Formula; Space group; Case; Functional; Remark; Result; experiment
monoclinic YGaI4; No. 12; neutral antisite yttrium on the gallium sublattice (Y_Ga), supercell of 36 atoms; RS-DDH; doubtful: the k-mesh, or the interpolation on it, may be too coarse; calculated widest gap near the Fermi level 1.526 eV; -
ScPdAu4; C2/m; (010) surface, 12.9 Å film; HSE; -; calculated band gap 0.00 eV; -
monoclinic PtPdTe4(1 1 0) slab; No. 12; slab thickness = 4.0 Å; r²SCAN+D3(BJ); doubtful: it includes the strain energy of another functional's geometry; surface energy 0.68 J/m²; -
tetragonal HfZrCu2Sn4; No. 99; yttrium on the zirconium site (Y_Zr), substituted fraction x = 1/4; HSE; -; density of states within about 0.4 eV of the Fermi level 0.344 states/eV per atom; -
NiAs-type IrSn; -; cobalt on the tin site (Co_Sn), doped with 16.7% cobalt; r²SCAN; -; "lattice constant a 3.939 Å; lattice constant c 5.597 Å; mean distance from the doped site to its 6 nearest neighbours 2.554 Å; change in volume per atom -3.161 %"; -
monoclinic RbO2(0 1 0) slab; No. 15; slab thickness = 6.8 Å; PET-OMAD-S (machine-learned potential); -; surface energy 0.19 J/m²; -
L12 TaRh3; Pm-3m; V substituting for Ta, 1 in 8; GGA-PBEsol; -; density of states within about 0.4 eV of the Fermi level 0.618 states/eV per atom; -
hexagonal YZnAl; No. 189; -; r²SCAN; -; energy of formation -0.52 eV per atom; -
tetragonal NiCu3; No. 123; -; r²SCAN; -; "lattice constant a 2.509 Å; lattice constant c 7.075 Å; density 9.296 g/cm³; mean distance to the nearest neighbour 2.488 Å; shortest distance between two atoms 2.482 Å"; -
rhombohedral GeSb2Te4; No. 160; vanadium on the antimony site (site 2 of 2), substituted fraction x = 1/8; r²SCAN+rVV10; doubtful: the moment doesn't fit the electron count, so bands are partly filled on this k-mesh; "net spin moment of the cell 2.223 μB; largest spin moment on one atom 2.549 μB"; -
tetragonal Ti2Nb5Mo(1 0 0) slab; No. 139; slab thickness = 6.8 Å; rev-vdW-DF2; doubtful: it includes the strain energy of another functional's geometry; surface energy 2.31 J/m²; -
tetragonal TaNb2MoCo12; No. 107; neutral niobium vacancy defect (Vac_Nb) (site 1 of 2), supercell of 32 atoms; r²SCAN; -; "mean outward shift of the defect site's first shell of neighbours -0.112 Å; largest shift of a host atom 0.131 Å"; -
orthorhombic Ti5C4O(0 0 1) slab; No. 71; slab thickness = 15.2 Å; BEEF-vdW; -; calculated band gap 0.00 eV; -
hexagonal CaAu2Al; No. 194; -; MS1; doubtful: it includes the strain energy of another functional's geometry; energy of formation -0.77 eV per atom; -
tetragonal NbIr; No. 123; calcium on the iridium site (Ca_Ir), substituted fraction x = 1/16; r²SCAN+rVV10+SOC; -; density of states within about 0.4 eV of the Fermi level 0.728 states/eV per atom; -
cubic Cu3Si(1 1 1) slab; No. 221; slab thickness = 6.2 Å; GGA-PBEsol; doubtful; work function 4.87 eV; -
rhombohedral ZrTeHI; No. 160; -; rVV10; -; energy of formation -0.93 eV per atom; -
tetragonal Ba2Mg4Sn3Sb; No. 115; germanium on the antimony site (Ge_Sb), substituted fraction x = 1/4; PET-MAD-S 1.6 (machine-learned potential); -; substitution energy 0.58 eV; -
alpha-Li2O; -; cadmium on the lithium site (Cd_Li), doped with 3.85% cadmium; evGW@r²SCAN; doubtful: the cells may differ in a second way, such as a distortion that only some of them made, so their differences needn't come from the stated change; "calculated widest gap near the Fermi level 3.059 eV; calculated gap between filled and empty levels 2.479 eV"; undoped Li2O (Fm-3m): band gap 8.0 eV (single crystal)
hexagonal Hf4InC2Sb(11-20) slab; No. 187; slab thickness = 6.7 Å; r²SCAN+SOC; -; work function 3.68 eV; -
chalcopyrite ZnSnP2; No. 122; nitrogen on the phosphorus site (N_P), substituted fraction x = 1/16; LDA; -; substitution energy 0.69 eV; -
orthorhombic MgCdZn2Se4; No. 25; neutral selenium self-interstitial (Se_i), 32-atom supercell, elemental reference states; LDA; doubtful: it includes the strain energy of another functional's geometry; defect formation energy 1.18 eV; -
monoclinic Zr3MoC2N2(0 1 0) slab; No. 8; slab thickness = 4.8 Å; HSE; doubtful: it includes the strain energy of another functional's geometry; surface energy 2.86 J/m²; -
Ni; Fm-3m; -; GGA-PBEsol; -; volume 10.4 Å³ per atom; volume 10.94 Å³/atom (diffraction)